tetragonal Pt2AgIn (space group P4/mmm) by HSE06 -> theoretical band gap 0.00 eV
La2AuGe (space group Fm-3m) by HISS+SOC (remark: without LO-TO splitting) -> highest-frequency Γ mode without LO–TO splitting 120 cm^-1
rhombohedral ordered ZnSe0.2Te0.8 (space group R-3m) by PBEsol (remark: doubtful) -> density of electronic states g(E) within roughly 0.2 eV on either side of the Fermi level 0.383 states/eV per atom
Hf2CN4 (space group P-3m1), +1% uniaxial strain along [0001] by PBEsol -> strain-induced change in total energy 0.958 meV atom⁻¹, uniaxial stress σ (positive in tension) 2.700 GPa
monoclinic Sr2Mg2Pt2Si3Ge (space group C2) by HSE03 (remark: doubtful) -> density of electronic states g(E) within roughly 0.2 eV on either side of the Fermi level 0.326 states/eV per atom
tetragonal NbAg (space group P4/nmm) by TM -> volume 17.3 Å^3/atom
trigonal sodium hexafluorostannate (space group P-31m) by r²SCAN (remark: without LO-TO splitting) -> highest-frequency Γ mode without LO–TO splitting 572 cm^-1
monoclinic ordered PbGe1.5Si1.5 (space group Pm) by HSE12s+SOC -> theoretical band gap 0.00 eV
tetragonal CaPtN (space group P4_2/mmc), (110) in-plane biaxial strain of +3% by PET-MAD-S 1.6 (machine-learned potential) -> lowest optical-branch frequency at the BZ center (negative for an imaginary mode) 46.96 cm^-1
orthorhombic Sc2SnP (space group Cmcm) by mBEEF (remark: doubtful: it includes the strain energy of another functional's geometry) -> ΔH_f -1.09 eV/atom
Mg2IrSi2 (space group P4/mbm) by PET-OMAD-S (machine-learned potential) -> volume 16.1 Å^3/atom
orthorhombic ordered In0.8Ga0.2As (space group Imm2) by r²SCAN (remark: without LO-TO splitting) -> highest-frequency Γ mode without LO–TO splitting 245 cm^-1; vs experimental value: In0.8Ga0.2As (alloy, F-43m): highest zone-centre phonon = 250 cm⁻¹ (far-infrared reflectivity)